DFT results

SnSi7C8 (space group Pm)
functional: PET-OMAD-S+D3(BJ) (machine-learned potential)
Voigt–Reuss–Hill shear modulus: 153.8 GPa
aggregate Young's modulus Y (VRH): 370.2 GPa
Poisson's ratio (Hill): 0.204
Vickers hardness (empirical model): 23.22 GPa
polycrystalline P-wave velocity: 10.22 km s⁻¹
transverse acoustic velocity vT in polycrystalline form: 6.234 km s⁻¹

AsGaAlP3 (space group P3m1)
functional: GFN1-xTB (tight binding)
atomic volume: 22.8 Å³/atom

V3Mn3Sn2 (space group P-6m2), (0001) plane strained biaxially by +0.8%
functional: SCAN
remark: doubtful
magnetic moment: 0.43 μB per atom

lead diselenite (space group P21/c), uniaxial strain ∥ [010]: -1.5%, transverse dimensions constant
functional: r2SCAN
me*: 1.65 m_0

BaSr2Ti3O9 (space group P-3m1)
functional: HSE06
calculated band gap: 3.25 eV

ordered PdGe0.125Si0.875 (space group Pm)
functional: PET-OMat-S (machine-learned potential)
bulk modulus K: 140 GPa

tetragonal NaTaO3 (space group P4/mbm)
functional: PET-OMAD-S+D3(BJ) (machine-learned potential)
atomic volume: 11.7 Å³/atom
measured: NaTaO3 (Pnma): volume 12.54 Å³/atom (diffraction)

ordered Si0.5Ge0.5 (space group Imm2)
functional: MACE-MPA-0 (machine-learned potential)
atomic volume: 21.8 Å³/atom

Hg2Mn3O8 (space group C2/m)
functional: CHGNet 0.3.0 (machine-learned potential)
lowest zone-center optical phonon frequency (negative if imaginary): 40.29 cm⁻¹

manganese disulphide (space group Pa-3)
functional: LDA
remark: doubtful: it includes the strain energy of another functional's geometry
ΔE (vs. Pnnm phase): 107.0 meV atom⁻¹

beta-tetrabromogermane, (001) plane strained biaxially by +3%
functional: HSE06@PBE
calculated band gap: 4.18 eV

wurtzite boron monophosphide, uniaxial strain ε = -3% along [11-20]
functional: GW (G0W0 from PBE)
calculated band gap: 1.36 eV
measured: unstrained BP (phase not stated): band gap 2.1 eV (approximate value)

BST 50/50 (space group Pmm2), uniaxial strain ∥ [001]: +2.4%, transverse dimensions constant
functional: rigid-ion Morse (force field)
remark: doubtful
strain energy Es: 6.542 meV atom⁻¹
uniaxial tensile stress (negative in compression): 6.866 GPa

Ti3Cu2Al2 (space group I4mm), (001) plane strained biaxially by -1.5%
functional: r2SCAN
strain component in the direction normal to (001): 1.745 %

HfLu (space group P-6m2)
functional: PBE
electronic DOS in a window of about ±0.2 eV centered on the Fermi energy: 1.258 states/eV per atom
mean magnitude of the group velocity on the Fermi surface: 2.829 10⁵ m/s

W6Ir5Pt (space group Pmm2)
functional: PBEsol
atomic volume: 14.8 Å³/atom

ordered Ga0.5Al0.5Bi (space group P3m1), uniaxial strain ε = -0.8% along [0001]
functional: PBEsol
remark: doubtful: the k-mesh, or the interpolation on it, may be too coarse
electronic DOS in a window of about ±0.2 eV centered on the Fermi energy: 0.043 states/eV per atom

Hf2TaS5Se (space group P3m1), +3% uniaxial strain along [1-100], other dimensions held
functional: PBE
electronic DOS in a window of about ±0.2 eV centered on the Fermi energy: 0.280 states/eV per atom

RbGdSiSe4 (space group P212121)
functional: PBE+U
lattice parameter a: 6.756 angstrom
unit cell dimension b: 7.058 angstrom
cell length c: 18.06 angstrom

SrCo4Zn2 (space group I4/mcm)
functional: PBE
atomic volume: 15.8 Å³/atom

SbGaAl2N4 (space group Pm)
functional: PBEsol
atomic volume: 12.4 Å³/atom

YAlO3 (space group Imma)
functional: GLLB-SC
calculated band gap: 7.77 eV

rock salt barium monosulfide, uniaxial strain ε = -1% along [110]
functional: PW91
atomic volume: 33.4 Å³/atom
measured: unstrained BaS (Fm-3m): volume 32.58 Å³/atom (diffraction)

CaF2-type PtGa2
functional: PET-OMat-S (machine-learned potential)
Voigt–Reuss–Hill shear modulus: 19.68 GPa
aggregate Young's modulus Y (VRH): 55.13 GPa
elastic stiffness c11: 114.2 GPa
elastic stiffness c12: 81.93 GPa
elastic stiffness c44: 22.46 GPa
Poisson's ratio (Hill): 0.401